Computed values

* Rh2VSn (space group I4/mmm, No. 139): DFT (r2SCAN) (remark: in its own antiferromagnetic order) net spin moment 0.00 Bohr magnetons per atom
* B11 TiAu: r2SCANh volume per atom 16.7 Å³/atom [lab value: TiAu (Pm-3m): volume = 17.23 Å³/atom (diffraction)]
* chalcopyrite AgFeSe2 (space group I-42d, No. 122), structure relaxed at the r²SCAN level: PBE0 computed VBM–CBM gap 2.38 eV [lab value: band gap = 0.23 eV (chalcopyrite)]
* Cs2CdGe3Se8 (space group P2_12_12_1, No. 19): optB88-vdW lattice parameter a 7.757 Å, b 12.576 Å, c lattice constant 18.067 Å [lab value: a = 7.705, b = 12.682, c = 17.821 Å (293 K, diffraction, on the paper's own axes)]